RPBE run on H1 Sn3, isolated sheet, Br substituted for the outermost H atoms finished: WF = 5.72 eV
PBE run on trigonal C1 Hf1 Mo1 N1(11-20) surface (#156), film 6.0 angstroms in thickness finished: WF = 3.93 eV
PBE run on monoclinic ordered Zr0.5Ti0.5Si2(010) surface (#11), film 3.6 angstroms in thickness finished: WF = 4.27 eV
PBE run on BaZrFe4P4 (C2/m), (010) surface, 7.7 Å film (remark: doubtful) finished: WF = 3.66 eV
PBEsol run on monoclinic C5 Ta4 Zr1(100) surface (#12), film 9.1 angstroms in thickness finished: WF = 4.46 eV; vs experiment: Ta0.8Zr0.2C (alloy): work function 4.01 eV (polycrystal, 1800 K, effective work function for A = 120 A/cm2/K2, vacuum hot-pressed, thermionic emission)
PBE run on GeGaSbTe4, sheet (remark: doubtful) finished: WF = 4.79 eV
r²SCAN+rVV10 run on tetragonal As2 Hf1 Ni4(001) surface (#136), film 3.8 angstroms in thickness finished: WF = 4.69 eV
r²SCAN+rVV10 run on C (Fmmm), sheet, 1 layer finished: WF = 4.26 eV; vs experiment: C (graphene monolayer, P63/mmc): work function 4.4 eV (monolayer, UPS)
PBEsol run on AgCuSn, (001) film, about 13 Å thick, with Pd for the outermost Sn finished: WF = 4.94 eV
LDA run on tetragonal Co1 Ni1 Si4(101) surface (#123), film 12.3 angstroms in thickness finished: WF = 5.03 eV
PBEsol run on corundum-type dititanium trioxide(0001) surface, film 4.6 angstroms in thickness finished: WF = 3.35 eV; vs experiment: Ti2O3 (R-3c): work function 3.9 eV (single crystal, (10-12) face, UHV cleaved)
optB88-vdW run on rock-salt ZrN (Fm-3m), (001) surface, 18.2 Å film finished: WF = 2.59 eV; vs experiment: ZrN (Fm-3m): work function 3.9 eV